Simulation summary

Ca3Al2Si3O12 (space group Ia-3d)
functional: r²SCAN
volume: 10 Å³ per atom
experimental value: volume 10.39 Å³/atom (diffraction)

KCaVO$_{4}$ (space group P$\bar{1}$), nonmagnetic calculation
functional: HSE
volume: 17 Å³ per atom

PtGa (space group Pnma)
functional: r²SCAN
volume: 17 Å³ per atom

Sb2Te2S (space group R-3m)
functional: r2SCAN+rVV10
volume: 30 Å³ per atom

Ca$_{2}$Pd$_{2}$Pt$_{2}$P$_{3}$ (space group I$\bar{4}$m2)
functional: r²SCAN
volume: 18 Å³ per atom

LuHfPbC (space group P6$_{3}$mc)
functional: GGA-PBEsol
volume: 19 Å³ per atom

YZr2N3 (space group P4/nmm)
functional: r²SCAN
volume: 13 Å³ per atom

Zr$_{5}$Sn$_{3}$O (space group P6$_{3}$/mcm)
functional: r²SCAN
volume: 20 Å³ per atom

AlTiNbO$_{6}$ (space group P4$_{2}$nm)
functional: HSE
volume: 10 Å³ per atom

MoSiSe2S2 (space group P3m1)
functional: rev-vdW-DF2
volume: 19 Å³ per atom

MnCoSi$_{4}$ (space group I4$_{1}$/acd)
functional: r²SCAN
volume: 12 Å³ per atom

rutile germania (space group P4$_{2}$/mnm)
functional: r²SCAN
volume: 9 Å³ per atom
experimental value: volume 9.26 Å³/atom (diffraction)